Calculated properties

Crystal & Symmetry & Case & Method & Remark & Result & observed \\
\hline
HfNbCN & P3m1 & W substituting for Nb, 11.1% W & PW91 & - & D(E) averaged from about 0.4 eV below to about 0.4 eV above E$_F$ 0.218 states/eV per atom & - \\
RhCuAl$_4$ & I422 & neutral aluminum-on-copper antisite ($\mathrm{Al_{Cu}}$), 24-atom supercell, elemental reference states & r²SCAN & doubtful: it includes the strain energy of another functional's geometry & E$_{form}$ 0.4 eV & - \\
Bi$_4$Sb$_2$Te$_9$ & C2/m & nanosheet, 1L & PBE+D3 & - & electron affinity (EA) 4.2 eV & - \\
rhombohedral Al$_4$C$_3$(11-20) slab & - & d$_{slab}$ = 5.0 Å & PBEsol & - & average nearest-neighbour interatomic distance 1.953 angstrom; slab thickness d between the centres of the outermost atoms 3.527 angstrom; separation of the closest pair of atoms 1.925 angstrom & - \\
Zn$_2$SiGeAs$_4$ & I-4 & aluminum atom occupying a silicon lattice site ($\mathrm{Al_{Si}}$), on 1 of 4 sublattice sites & r²SCAN & - & substitutional energy -0.2 eV & - \\
CeHgO$_3$ & R32 & neutral vacancy on the mercury sublattice ($\mathrm{V_{Hg}}$), 30-atom supercell, elemental reference states & PET-OMat-S (machine-learned potential) & - & E$_{form}$ 2.3 eV & - \\
TiTaSi4 & F222 & (110) surface, 8.3 Å film & PBEsol & - & E$_{vac}$ − E$_F$ 4.3 eV & - \\
B2 NiMn(110) slab & - & d$_{slab}$ = 4.1 Å & PBEsol & - & γ$_{surf}$ 2.0 J m⁻² & - \\
WMo$_2$S$_6$ & Cm & nanosheet, 1L & PBE+D3(BJ) & - & VBM depth below vacuum 5.8 eV & - \\
Pd$_4$GeSi$_3$ & Pm & - & PBE & - & average bond length from Pd to its 10 closest atoms 2.704 angstrom & - \\
AgCuGa$_2$Se$_4$ & I-4 & cadmium atom occupying a silver lattice site ($\mathrm{Cd_{Ag}}$), on 1 of 4 sublattice sites & PBE & - & substitutional energy 0.1 eV & - \\
c-Si(001) slab & - & H-passivated thin film, t = 8.2 Å & PBE & doubtful: it includes the strain energy of another functional's geometry & surface energy referenced to the bulk and molecular H$_2$ 0.498 J m⁻² & - \\
TiSnGeSiO$_8$ & P1 & - & PBEsol & - & G$_{Hill}$ 12.62 GPa; modulus of elasticity (Hill average) 27.10 GPa; highest zone-center phonon frequency of the computed cell 1059 cm⁻¹; longitudinal wave velocity of the polycrystalline aggregate 3.065 km s⁻¹; polycrystalline transverse sound velocity 2.080 km s⁻¹; θ$_D$ from the mean sound velocity 254.2 K & - \\
rocksalt ZrC & - & tantalum atom occupying a zirconium lattice site ($\mathrm{Ta_{Zr}}$), on 1 of 16 sublattice sites & revPBE & - & D(E) averaged from about 0.4 eV below to about 0.4 eV above E$_F$ 0.169 states/eV per atom & - \\
AlGaO3 & R3c & (11-20) surface, 7.3 Å film & PBEsol+D3(BJ) & doubtful: it includes the strain energy of another functional's geometry & γ$_{surf}$ 2.4 J m⁻² & - \\
MoTiSe$_2$Te$_2$ & P3m1 & neutral tellurium-on-selenium antisite ($\mathrm{Te_{Se}}$) (next to 3 Mo), calculated in a cell of 24 atoms & r2SCAN+D3(BJ) & - & average outward breathing displacement of the defect's nearest neighbours 0.054 angstrom; maximum atomic displacement in the host lattice 0.054 angstrom & - \\
BaCa$_5$(010) slab & C2/m & d$_{slab}$ = 12.0 Å & SevenNet-l3i5 (machine-learned potential) & - & γ$_{surf}$ 0.3 J m⁻² & - \\
zincblende GaN & - & - & PW91 & doubtful: it includes the strain energy of another functional's geometry & ΔE$_f$ -0.5 eV per atom & GaN (P63mc): formation enthalpy -100 kJ/mol \\
α-Co(10-10) slab & - & d$_{slab}$ = 10.8 Å & PBE & - & E$_{vac}$ − E$_F$ 4.7 eV & Co (P63/mmc): work function 5 eV (UPS) \\
Al$_4$In$_2$P$_2$As$_3$Sb & Cm & - & r²SCAN & - & hole effective mass m$_h$* harmonically averaged over directions 0.237 m_0; E$_{mix}$ (ref. In$_6$P$_2$As$_3$Sb and Al$_6$P$_2$As$_3$Sb, both Cm) 10.64 meV per atom & - \\
GeSiO4 & P21/c & (010) surface, 8.7 Å film & revPBE+D3 & doubtful: it includes the strain energy of another functional's geometry & γ$_{surf}$ 1.3 J m⁻² & - \\
Ga$_5$AlP$_6$ & P1 & - & HSE06@PBE & - & calculated band gap 2.3 eV & - \\
CdZnTe$_2$ & P3m1 & manganese atom occupying a zinc lattice site ($\mathrm{Mn_{Zn}}$), on 1 of 9 sublattice sites & PBE & - & substitutional energy 0.6 eV & - \\
defect stannite ZnIn2Se4 & I-42m & - & MACE-MPA-0 (machine-learned potential) & - & mean atomic volume 29 Å³ per atom & ZnIn2Se4 (I-4): volume 26.60 Å³/atom (diffraction) \\